Simulation summary

| Crystal | Symmetry | Case | experimental value | Method | Volume [Å³/atom] |
|---|---|---|---|---|---|
| 27R-SiC | - | +1% biaxial strain in the (0001) plane | unstrained SiC (27-layer polytype, R3m): volume 10.34 Å³/atom (diffraction) | PET-MAD-S 1.6 (machine-learned potential) | 10.5 |
| ordered Na0.6Li0.4F | R-3m, no. 166 | - | - | revPBE+D3(BJ) | 10.8 |
| NbO2 | I4_1/amd, no. 141 | -1.5% biaxial strain in the (001) plane | unstrained NbO2 (I41/a): volume 11.71 Å³/atom (diffraction) | r2SCAN | 11.5 |
| Se2MoO9 | Cmmm, no. 65 | at 3 GPa | - | PBEsol | 12.8 |